First-principles data

r2SCAN meta-GGA predicts that Cu2PbO3 (C2/c) has a magnetization M of 0.0 μB per atom.

DFT (PBE) gives La3Sr2Sb3 (P63/mcm) a magnetization M of 0.0 μB per atom.

r2SCAN meta-GGA gives MnCs5O4 (P-1) a maximum local magnetic moment of 2.98 μB, a magnetisation μ0M of 0.00 T and a lowest energy among non-FM spin configurations, referenced to FM of -44 meV per magnetic atom.

DFT (PBE) gives CsTe (P-62m) a magnetization M of 0.0 μB per atom.

DFT (PBE) predicts that BaTlCl3 (Pnma) has a ΔHf of -2.0 eV/atom.

r2SCAN meta-GGA gives TiLuSi (P4/nmm) a mass per unit volume of 7.11 g/cm³, an energy above the lowest-energy combination of other phases of -31 meV atom⁻¹ and a density of states at the Fermi energy of 0.43 per eV per atom.

r²SCAN+U+rVV10 predicts that MoWCl6 (P-31m) has a mass per unit volume of 4.03 g/cm³.

DFT (PBE) gives VTiSc3Si3 (P-31m) a magnetization M of 0.0 μB per atom.

r²SCAN+U fit to orders gives MnNiBi2O6 (R3) a magnon band width W_mag (fit to spin configurations) of 104 meV, a Weiss temperature θ from a fit to spin-configuration energies of 195 K and a spin-wave stiffness D from energy mapping of 87 meV Å². As measured, MnNiBi2O6 (C2) has a Curie-Weiss temperature of 140 K (roughly, from the magnetic susceptibility, on a polycrystal).

r²SCAN+rVV10 predicts that BaSi3P2S4 (P21) has a mass per unit volume of 3.08 g/cm³, an energy above the lowest-energy combination of other phases of 74 meV atom⁻¹ and an E_coh per atom of 4.51 eV/atom.

r2SCAN meta-GGA gives PtCo3N (P63/mmc) a ΔHf of 0.2 eV/atom.

the learned potential PET-MAD, at its own relaxed structure and not DFT's gives Be3La4Si2Sb6 (P-4m2) a volume of the structure optimised with an ML potential alone of 24.47 Å^3/atom, a formation energy from geometry optimization with a machine learning interatomic potential alone of -0.727 eV/atom and a ML-potential energy above competing phases at the potential's own optimised structure of 95 meV atom⁻¹.

r²SCAN+U predicts that FrFeSn2O6 (P-31m) has a mass per unit volume of 5.42 g/cm³ and an energy above the lowest-energy combination of other phases of 33 meV atom⁻¹.

r²SCAN+rVV10 gives Pt2LaKO6 (P312) a magnetization M of 0.0 μB per atom.

HSE06 with spin-orbit coupling gives HgAt (I4/mmm) a calculated electronic band gap of 1.0 eV.

r2SCAN meta-GGA gives MnZn (I4122) a magnetization M of 0.0 μB per atom.

r²SCAN+rVV10 gives CuKS (Pnma) a ΔHf of -0.8 eV/atom.

HSE06 hybrid DFT gives LiAcTeF2 (P-3m1) a calculated smallest direct band-gap energy Eg,dir of 3.52 eV, a mass per unit volume of 6.46 g/cm³ and an energy above the lowest-energy combination of other phases of 33 meV atom⁻¹.

r²SCAN+U+rVV10 gives VCrRb2Cl6 (I4/m) a volume of 25 Å^3/atom.

DFT (PBE) predicts that Os2RbO6 β-pyrochlore has a magnetization M of 0.0 μB per atom.

r²SCAN+U predicts that CrBaCl4 (I4/mcm) has a mass per unit volume of 3.19 g/cm³ and an energy above the lowest-energy combination of other phases of 30 meV atom⁻¹.

HSE06 hybrid DFT predicts that AlCaLiAs2 (P3m1) has a calculated smallest direct band-gap energy Eg,dir of 1.14 eV.

r2SCAN meta-GGA predicts that Sr3OsO6 (P21/c) (remark: the crystal is unstable) has an O2 release energy of 4.31 eV per molecule.

r²SCAN+U predicts that FeCoLi3O5 (P21) has a volume of 11 Å^3/atom.

r²SCAN+rVV10 predicts that RbBrCl2 (Pnma) has a magnetization M of 0.0 μB per atom.

PBEsol+U+V (U and V by linear response) predicts that FeCoSiO4 (Imma) (element: Fe) has a maximum local magnetic moment (PBEsol+U+V) of 3.47 μB.

r²SCAN+rVV10 gives Li4LaGe2 (R-3m) a mass per unit volume of 3.81 g/cm³, an energy above the lowest-energy combination of other phases of 36 meV atom⁻¹, an E_coh per atom of 3.22 eV/atom and a density of states at the Fermi energy of 0.45 per eV per atom.

r²SCAN+D4 predicts that IrTeI (P3m1) has a magnetization M of 0.0 μB per atom.

r²SCAN linear response, Monte Carlo predicts that inverse Heusler CoFe2Si (transition: Curie) has a Curie temperature from linear-response exchange parameters of 1101 K.

DFT (PBE) predicts that NaI4Br5 (I-4) has a magnetization M of 0.0 μB per atom.

r2SCAN meta-GGA predicts that Al2CoThP (I4mm) has a G-modulus of 68 GPa and a Young's modulus of 170 GPa.

r2SCAN meta-GGA predicts that SnTl2F6 (P-3m1) has a ΔHf of -2.5 eV/atom.